Calculated properties

rVV10 predicts that rhombohedral SnZrMoSe6 (#146) has a shear modulus (Hill average) of 16.09 GPa, a Young's modulus (Hill average) of 41.15 GPa, an elastic constant C11 of 71.81 GPa, an elastic constant C12 of 25.30 GPa, an elastic constant C13 of 14.87 GPa and an elastic constant C33 of 40.08 GPa. SevenNet-l3i5+D3(BJ) (machine-learned potential) predicts that triclinic Al2CdZnBr8 (#1) has a shear modulus (Hill average) of 5.52 GPa, a Young's modulus (Hill average) of 13.55 GPa and a Poisson's ratio (Hill average) of 0.227. PBEsol predicts that Li3VS3Se (R3m) has a shear modulus (Hill average) of 5.67 GPa, a Young's modulus (Hill average) of 14.68 GPa, an elastic constant C11 of 20.07 GPa, an elastic constant C12 of 6.59 GPa and an elastic constant C13 of 9.82 GPa. PET-OMAD-S (machine-learned potential) gives tetragonal ordered Cd0.8Mg0.2Se (#119) a shear modulus (Hill average) of 13.97 GPa, a Young's modulus (Hill average) of 38.31 GPa, an elastic constant C11 of 73.05 GPa, an elastic constant C12 of 32.30 GPa, an elastic constant C13 of 44.31 GPa and an elastic constant C33 of 59.21 GPa. PET-OMat-S (machine-learned potential) gives tetragonal Rh2Ru4WTa (#123) a shear modulus (Hill average) of 138.1 GPa, a Young's modulus (Hill average) of 354.3 GPa, an elastic constant C11 of 482.0 GPa, an elastic constant C12 of 116.5 GPa, an elastic constant C13 of 219.0 GPa and an elastic constant C33 of 375.8 GPa. PET-OMAD-S (machine-learned potential) predicts that cubic GaN has a shear modulus (Hill average) of 99.98 GPa, a Young's modulus (Hill average) of 252.9 GPa, an elastic constant C11 of 260.4 GPa, an elastic constant C12 of 138.8 GPa, an elastic constant C44 of 139.5 GPa and a highest zone-centre vibration of the computed cell of 656.2 cm⁻¹. Experiment gives GaN (F-43m) a C11 of 285 GPa (4.7 K, picosecond acoustics). Experiment gives GaN (F-43m) a Young's modulus of 293 GPa (film, Berkovich nanoindentation), a C12 of 149 GPa (film, 515 nm, 295 K, surface Brillouin scattering) and a C44 of 157.7 GPa (film, 515 nm, 295 K, surface Brillouin scattering). Experiment gives GaN (P63mc) a shear modulus of 120 GPa (isotropic average). MACE-MPA-0+D3(BJ) (machine-learned potential) predicts that monoclinic ZnPbBr2I2 (#12) has a shear modulus (Hill average) of 8.41 GPa, a Young's modulus (Hill average) of 21.67 GPa and a Poisson's ratio (Hill average) of 0.288. PBEsol predicts that monoclinic ordered Ti2Mg0.25Cd0.75 (#12) has a shear modulus (Hill average) of 36.96 GPa, a Young's modulus (Hill average) of 98.21 GPa, a highest zone-centre vibration of the computed cell of 294.5 cm⁻¹, an energy of mixing from Ti2Mg and Ti2Cd in the I4/mmm structure of -10.73 meV/atom, a Poisson's ratio (Hill average) of 0.329 and a longitudinal speed of sound in a polycrystal of 4.987 km/s. MACE-MPA-0 (machine-learned potential) gives MoSi5Sn6 (P3m1) a shear modulus (Hill average) of 19.23 GPa, a Young's modulus (Hill average) of 52.59 GPa, an elastic constant C11 of 89.34 GPa, an elastic constant C12 of 49.41 GPa, an elastic constant C13 of 49.16 GPa and an elastic constant C33 of 126.1 GPa. MACE-MPA-0 (machine-learned potential) predicts that tetragonal BiYO4 (#141) (remark: doubtful: the cell is unstable against strain in DFT) has a shear modulus (Hill average) of 29.63 GPa, a Young's modulus (Hill average) of 80.75 GPa, an elastic constant C11 of 136.4 GPa, an elastic constant C12 of 52.95 GPa, an elastic constant C13 of 79.28 GPa and an elastic constant C33 of 227.6 GPa. PET-MAD-S 1.6 (machine-learned potential) predicts that SrCaAg2P2 (P-3m1) has a shear modulus (Hill average) of 37.02 GPa, a Young's modulus (Hill average) of 92.34 GPa, an elastic constant C11 of 139.1 GPa, an elastic constant C12 of 51.78 GPa, an elastic constant C13 of 29.22 GPa and an elastic constant C33 of 78.69 GPa. PET-OMAD-S (machine-learned potential) predicts that monoclinic ordered Nb0.5Ta0.5Al3 (#12) has a shear modulus (Hill average) of 85.75 GPa, a Young's modulus (Hill average) of 207.5 GPa, a Poisson's ratio (Hill average) of 0.210, a longitudinal speed of sound in a polycrystal of 6.350 km/s, a transverse speed of sound in a polycrystal of 3.848 km/s and an elastic Debye temperature of 506.5 K. MACE-MPA-0 (machine-learned potential) gives tetragonal SnCd2SiSb4 (#121) a shear modulus (Hill average) of 10.85 GPa, a Young's modulus (Hill average) of 29.71 GPa, an elastic constant C11 of 48.12 GPa, an elastic constant C12 of 30.42 GPa, an elastic constant C13 of 33.97 GPa and an elastic constant C33 of 49.03 GPa. PBEsol gives monoclinic Sn3CdZnO8 (#8) a shear modulus (Hill average) of 27.27 GPa, a Young's modulus (Hill average) of 76.20 GPa, a highest zone-centre vibration of the computed cell of 648.0 cm⁻¹, a Poisson's ratio (Hill average) of 0.397, a longitudinal speed of sound in a polycrystal of 4.963 km/s and a transverse speed of sound in a polycrystal of 2.050 km/s. PBEsol predicts that monoclinic HgLi2SiS3Se (#8) has a shear modulus (Hill average) of 17.35 GPa, a Young's modulus (Hill average) of 45.84 GPa, a Poisson's ratio (Hill average) of 0.321, a longitudinal speed of sound in a polycrystal of 3.992 km/s and a transverse speed of sound in a polycrystal of 2.049 km/s. PBEsol gives orthorhombic ordered Ge0.5Sn0.5O2 (#65) a shear modulus (Hill average) of 105.1 GPa, a Young's modulus (Hill average) of 270.4 GPa, a Poisson's ratio (Hill average) of 0.286, a longitudinal speed of sound in a polycrystal of 7.318 km/s and a transverse speed of sound in a polycrystal of 4.008 km/s. PET-OMAD-S (machine-learned potential) predicts that monoclinic In2HgCu2Se4S (#8) has a shear modulus (Hill average) of 19.19 GPa, a Young's modulus (Hill average) of 51.94 GPa, a highest zone-centre vibration of the computed cell of 289.3 cm⁻¹, an energy of mixing from Cu2HgIn2S5 and Cu2HgIn2Se5 in the Cm structure of -1.094 meV/atom, a Poisson's ratio (Hill average) of 0.353 and a longitudinal speed of sound in a polycrystal of 3.689 km/s. PET-MAD-S 1.6 (machine-learned potential) gives monoclinic Zn2SnK2Te4 (#12) a shear modulus (Hill average) of 12.49 GPa, a Young's modulus (Hill average) of 31.05 GPa, a Poisson's ratio (Hill average) of 0.243, a longitudinal speed of sound in a polycrystal of 2.793 km/s, a transverse speed of sound in a polycrystal of 1.626 km/s and an elastic Debye temperature of 167.9 K. PET-OMAD-S (machine-learned potential) predicts that NbNiCuAl (F-43m) has a shear modulus (Hill average) of 41.76 GPa, a Young's modulus (Hill average) of 115.3 GPa, an elastic constant C11 of 191.6 GPa, an elastic constant C12 of 146.3 GPa, an elastic constant C44 of 62.91 GPa and a Poisson's ratio (Hill average) of 0.381. SevenNet-0 (machine-learned potential) gives cubic ordered Ta0.5Nb0.5W (#225) a shear modulus (Hill average) of 29.72 GPa, a Young's modulus (Hill average) of 85.80 GPa, an elastic constant C11 of 309.8 GPa, an elastic constant C12 of 224.8 GPa, an elastic constant C44 of 23.32 GPa and a Poisson's ratio (Hill average) of 0.444. PET-OMAD-S (machine-learned potential) gives tetragonal Ag2BaSi2 (#139) a shear modulus (Hill average) of 40.69 GPa, a Young's modulus (Hill average) of 102.8 GPa, an elastic constant C11 of 118.4 GPa, an elastic constant C12 of 36.67 GPa, an elastic constant C13 of 55.37 GPa and an elastic constant C33 of 120.0 GPa. rVV10 predicts that Hf3Se5Te (R3) has a shear modulus (Hill average) of 21.78 GPa, a Young's modulus (Hill average) of 53.66 GPa, an elastic constant C11 of 104.0 GPa, an elastic constant C12 of 22.00 GPa, an elastic constant C13 of 10.76 GPa and an elastic constant C33 of 39.99 GPa. PBEsol gives tetragonal In3CuP2S2 (#115) a shear modulus (Hill average) of 27.91 GPa, a Young's modulus (Hill average) of 73.89 GPa, an elastic constant C11 of 119.2 GPa, an elastic constant C12 of 35.55 GPa, an elastic constant C13 of 57.73 GPa and an elastic constant C33 of 89.24 GPa. HSE06 gives rhombohedral NiRaBr6 (#166) a shear modulus (Hill average) of 5.39 GPa, a Young's modulus (Hill average) of 14.16 GPa, an elastic constant C11 of 12.73 GPa, an elastic constant C12 of 7.11 GPa, an elastic constant C13 of 10.82 GPa and an elastic constant C33 of 55.66 GPa.